Calculated properties

compound  symmetry  system  method  result  experiment
SnGeSi4  Cm  +2.4% uniaxial strain along [100]  GGA-PBEsol  density of states N(E) averaged over approximately EF ± 0.4 eV 0.054 states/eV per atom  -
Mo₃N₂V  C2/m, #12  -  LDA  density of states N(E) averaged over approximately EF ± 0.4 eV 0.565 states/eV per atom  -
Co₇Mo₃W₃  R3m, #160  on the lattice of Nb3Mo3Co7  r²SCAN  density of states N(E) averaged over approximately EF ± 0.4 eV 1.037 states/eV per atom; near-EF spin polarization -22.67 %; largest local spin magnetic moment μ_spin 1.884 μB  -
CrO₂Pd  C2/m, #12  +1.5% uniaxial strain along [010]  r²SCAN  density of states N(E) averaged over approximately EF ± 0.4 eV 0.149 states/eV per atom; largest local spin magnetic moment μ_spin 2.252 μB  unstrained CrO2Pd (delafossite, R-3m): ordered moment = 2.2 μB (single crystal, for Cr, 2 K, single-crystal neutron diffraction)